When Hf2CSi [Imm2] is calculated with r2SCAN, the enthalpy of formation is -0.3 eV/atom. When Os (osmium) [P6₃/mmc, hexagonal] is calculated with r2SCAN (remark: without LO-TO splitting), the highest-frequency Γ mode without LO–TO splitting is 220 1/cm. We ran PBEsol on AgAsSe2 [R-3m] (at 2 GPa) and found that its mean density of states in a window of roughly ±0.2 eV centred on EF is 0.168 states/eV per atom and its ⟨vF⟩ is 5.327 10⁵ m/s. We ran HSE06@PBE on Br1 Hg1 P1 Sr1 [Pmm2, orthorhombic] (uniaxial strain ε = +1% along [010]) and found that its calculated electronic band gap is 1.0 eV. We ran PBE on O10 Sb1 Ta3 [Pm, monoclinic] (+2.25% [010] uniaxial strain, lateral dimensions fixed) and found that its average nearest-neighbor distance is 1.958 angstrom, its minimum first-shell distance around Sb is 1.949 angstrom and its largest Sb–ligand distance in the first coordination shell is 2.161 angstrom. We ran MACE-MPA-0 (machine-learned potential) on TlGaTe₂ (thallium gallium telluride) [I4/mcm, tetragonal] (-4.5% [001] uniaxial strain, lateral dimensions fixed) (remark: without LO-TO splitting) and found that its highest-frequency Γ mode without LO–TO splitting is 210 1/cm. We ran HSE06@PBE on SnZnO₂ (tin zinc oxide) [P4mm, tetragonal] and found that its calculated direct gap Eg,dir is 2.488 eV. When AlVO₄ (aluminium vanadate) [P6₃mc, hexagonal] is calculated with PBE (remark: doubtful), the reciprocal of the direction-averaged inverse hole effective mass is 2.043 m₀. Experimentally, LuTaO4 (P2/c) has a volume of 11.92 Å³/atom (diffraction). When LuTaO₄ (lutetium tantalate) [P2₁, monoclinic] is calculated with PBE, the volume per atom is 12 Å3/atom. When Zn₂Al₂O₅ (zinc aluminum oxide) [P6₃/mmc, hexagonal] (4 GPa) is calculated with PBEsol, the cell length a is 3.065 angstrom, the unit-cell edge length c is 22.17 angstrom, the crystallographic density Dx is 4.875 g/cc, the average nearest-neighbor distance is 1.902 angstrom, the minimum first-shell distance around O is 1.769 angstrom and the largest O–ligand distance in the first coordination shell is 1.990 angstrom. When C2 Si1 W1 [P3m1, trigonal] (+1.5% equibiaxial strain in (0001)) is calculated with PET-OMat-S (machine-learned potential), the frequency of the lowest Γ-point optical mode (negative values denote imaginary frequencies) is 134.4 1/cm. When CaMg3H8 [Immm] (at 6 GPa) is calculated with PBE+D3(BJ), the reciprocal of the direction-averaged inverse hole effective mass is 0.764 m₀. When Sc3InN4 [P21/m] is calculated with rev-vdW-DF2 (remark: doubtful: it includes the strain energy of another functional's geometry), the enthalpy of formation is -1.5 eV/atom. When CuInAsCl [I212121] (+1% biaxial strain in the (100) plane) is calculated with PBEsol (remark: doubtful), the mean density of states in a window of roughly ±0.2 eV centred on EF is 0.022 states/eV per atom. When Cs₅RbI₆ (cesium rubidium iodide) [P-3m1, trigonal] is calculated with LDA, the reciprocal of the direction-averaged inverse hole effective mass is 1.121 m₀. We ran LDA on HfZrCrN3 [P3m1] and found that its mean density of states in a window of roughly ±0.4 eV centred on EF is 0.350 states/eV per atom and its largest local spin magnetic moment μ_spin is 2.079 μB. We ran PBEsol on antiperovskite Ca₃SnO (under +3.6% shear between [001] and [110]) and found that its average nearest-neighbor distance is 2.576 angstrom, its minimum first-shell distance around Sn is 3.332 angstrom and its largest Sn–ligand distance in the first coordination shell is 3.418 angstrom. We ran r2SCAN on ordered Hf₀.₄Ti₀.₆N [C2/m, monoclinic] (uniaxial strain ε = +1.5% along [001]) and found that its mean density of states in a window of roughly ±0.2 eV centred on EF is 0.381 states/eV per atom, its energy difference ΔE with respect to the unstrained lattice is 2.639 meV per atom and its uniaxial stress σ (positive in tension) is 5.573 GPa. We ran PBE on a nanosheet of Mn1 Ni1 P2 S6 (+2% uniaxial strain along the shortest lattice vector) and found that its average nearest-neighbor distance is 2.147 angstrom, its z_max − z_min of the atomic positions is 3.165 angstrom, its minimum first-shell distance around Mn is 2.594 angstrom, its largest Mn–ligand distance in the first coordination shell is 2.626 angstrom and its in-plane transverse strain is -0.558 %. We ran PBE+D3(BJ) on CuScAsCl [R3m] and found that its volume per atom is 22 Å3/atom. When NiSi2 [Fm-3m] is calculated with vdW-DF-C09, the frequency of the lowest Γ-point optical mode (negative values denote imaginary frequencies) is 303.4 1/cm. When IrCo₂Si₆ (iridium cobalt silicide) [P-3m1, trigonal] is calculated with LDA, the mean density of states in a window of roughly ±0.2 eV centred on EF is 0.342 states/eV per atom. When ordered InP₀.₂₅Sb₀.₇₅ [P-4m2, tetragonal] is calculated with PBEsol, the volume per atom is 32 Å3/atom. We ran PBEsol on Cd₃MnO₄ (cadmium manganese oxide) [Pm-3m, cubic] (-4.5% [001] uniaxial strain, lateral dimensions fixed) and found that its mean density of states in a window of roughly ±0.4 eV centred on EF is 0.066 states/eV per atom, its largest local spin magnetic moment μ_spin is 4.369 μB, its energy difference ΔE with respect to the unstrained lattice is 20.90 meV per atom and its uniaxial stress σ (positive in tension) is -12.74 GPa. When Hg3 S1 Se5 Zn3 [P3m1, trigonal] is calculated with Stillinger-Weber (force field), the frequency of the lowest Γ-point optical mode (negative values denote imaginary frequencies) is 26.74 1/cm. When ScCu₂InO₄ (scandium copper indium oxide) [C2/m, monoclinic] is calculated with PBEsol, the enthalpy of formation is -1.8 eV/atom. We ran PBEsol on phenacite-type germanium nitride (initialized in the P63 phase) and found that its volume per atom is 12 Å3/atom. When Ga2 N1 P1 [P-4m2, tetragonal] is calculated with PBE, the Voigt–Reuss–Hill shear modulus is 64.95 GPa, the aggregate Young's modulus Y (VRH) is 161.9 GPa, the C11 is 206.4 GPa, the C12 is 38.91 GPa, the C13 is 76.19 GPa and the C33 is 161.0 GPa. Measurements on Pt (Fm-3m) find a volume of 15.09 Å³/atom (diffraction). We ran PBE on fcc platinum and found that its volume per atom is 16 Å3/atom. We ran PBEsol on TaV₃N₄ (tantalum vanadium nitride) [Pmm2, orthorhombic] (remark: doubtful) and found that its enthalpy of formation is -1.4 eV/atom. We ran MACE-MPA-0 (machine-learned potential) on TaRu₃O₈ (tantalum ruthenium oxide) [Cmmm, orthorhombic] and found that its volume per atom is 11 Å3/atom. We ran PET-OMat-S (machine-learned potential) on S2 Se6 V1 W3 [Pm, monoclinic] (remark: doubtful: it includes the strain energy of another functional's geometry) and found that its enthalpy of formation is -0.6 eV/atom.